Compound	Method	Mean atomic volume [Å³ per atom]	measured
B-tantalum pentoxide	LAK	12	Ta2O5 (Pmmm): volume 12.73 Å³/atom (diffraction)